DFT results

formula	symmetry	case	experimental value	functional	remark	result
cubic ordered K0.5Na0.5Ta0.5Nb0.5O3	F-43m	-	-	PBEsol	doubtful	hole mass (harmonic mean over directions) 1.468 m_e
cubic Ta5In3	Im-3m	-	-	PBEsol	-	density 14.03 g/cm³; mean distance to the nearest neighbour 2.885 Å; lattice constant a 6.662 Å; mean distance from Ta to its 8 nearest neighbours 2.885 Å; mean distance from In to its 8 nearest neighbours 2.885 Å
InGaSe2	R3m	sheet, 4 layers	-	r²SCAN+D3(BJ)	doubtful	ionization energy 5.90 eV
HfZrTi2Mo2N6	Pm	-	-	rSCAN	doubtful: it includes the strain energy of another functional's geometry	energy of mixing from ZrTiMoN3 and HfTiMoN3 in the Pm structure 0.859 meV/atom
rhombohedral Li2GeWO6	R-3	-	-	PBE	-	elastic Debye temperature 643.5 K
monoclinic Na3AgSb4Se7S	Cm	-	-	PBEsol	-	mean distance from Ag to its 6 nearest neighbours 2.911 Å; mean distance from Na to its 6 nearest neighbours 2.951 Å
tetragonal MnFe2Co6Si3	I4/mmm	neutral Fe on the Si site (site 1 of 2), 24-atom cell	-	PBE	doubtful	density of states within about 0.4 eV of the Fermi level 0.557 states/eV per atom; spin polarisation near the Fermi level -20.50 %
trigonal ordered SnS1.75Se0.25	P3m1	-	-	PBE+D3(BJ)	-	lattice constant a 3.685 Å; lattice constant c 23.26 Å; density 4.725 g/cm³; mean distance to the nearest neighbour 2.594 Å; mean distance from Sn to its 6 nearest neighbours 2.598 Å
SnGeSe2	Pmn21	-	-	rVV10	-	volume 26.9 Å³ per atom
IrRh5	-	(100) surface slab, about 13 Å thick ({111} on the underlying cubic axes), with Co for the outermost Rh	-	LDA	-	density of states within about 0.2 eV of the Fermi level 1.454 states/eV per atom; spin polarisation near the Fermi level -16.29 %; largest spin moment on one atom 1.810 μB
trigonal BeZn3S3Se(11-20)	P3m1	3.7 Å film	-	PBE+D3(BJ)	-	electron affinity 2.92 eV
ordered W0.5Mo0.5S2	-	In atom occupying a Mo lattice site in a sheet, under +1% of biaxial strain in its plane, 16.7% In	-	HSE06@PBE	-	theoretical gap between filled and empty levels 0.875 eV; largest spin moment on one atom 0.375 μB
trigonal Mg2ZnO3	P-3m1	Cu atom occupying a Mg lattice site (site 3 of 3), 1 in 16	-	r2SCAN	-	substitution energy 4.99 eV
hexagonal MnNiGe	-	-	a = 4.066, c = 5.392 Å (Ni2In type)	PBE	-	lattice constant a 4.079 Å; lattice constant c 5.262 Å; density 8.158 g/cm³; mean distance to the nearest neighbour 2.447 Å; shortest distance between two atoms 2.355 Å
cubic YRuBi	F-43m	-	-	PBE	-	formation energy -0.28 eV per atom
cubic Pd(111)	Fm-3m	13.4 Å film	work function = 5.67 eV ((111) face, from a review of measurements)	PBEsol	-	work function 5.35 eV
chalcopyrite-type ZnSnSb2	-	-	band gap = 0.4 eV (chalcopyrite, 298 K)	HSEsol	-	theoretical smallest direct gap 0.657 eV
hexagonal ZrMoN2	P-6m2	-	-	PET-OMat-S (machine-learned potential)	-	shear modulus (Hill average) 161.6 GPa; Young's modulus (Hill average) 405.6 GPa; elastic constant C11 499.3 GPa; elastic constant C12 162.0 GPa; elastic constant C13 169.2 GPa; elastic constant C33 483.0 GPa
hexagonal Pr	P6_3/mmc	-	Pr (Fm-3m): volume = 34.37 Å³/atom (diffraction)	PBEsol	-	volume 22.9 Å³ per atom
Ba3SrSn4O12	P-42m	-	-	PBEsol	doubtful	hole mass (harmonic mean over directions) 1.271 m_e
BiSbSeTe2	R3m	neutral Bi-on-Sb antisite, under +2.4% of biaxial strain in the (0001) plane, 35-atom cell, from the pure elements	-	PBE+D3(BJ)	-	formation energy -0.33 eV
CrF2	P21/c	(010) surface, 4.6 Å film	-	PBEsol	-	magnetic moment 1.33 μB per atom
MnFeP2Te6	-	2D sheet	-	PBE	-	work function 4.47 eV
Ni2Cu5	C2/m	(100) surface, 8.2 Å film	-	r2SCAN	-	surface energy 2.00 J/m²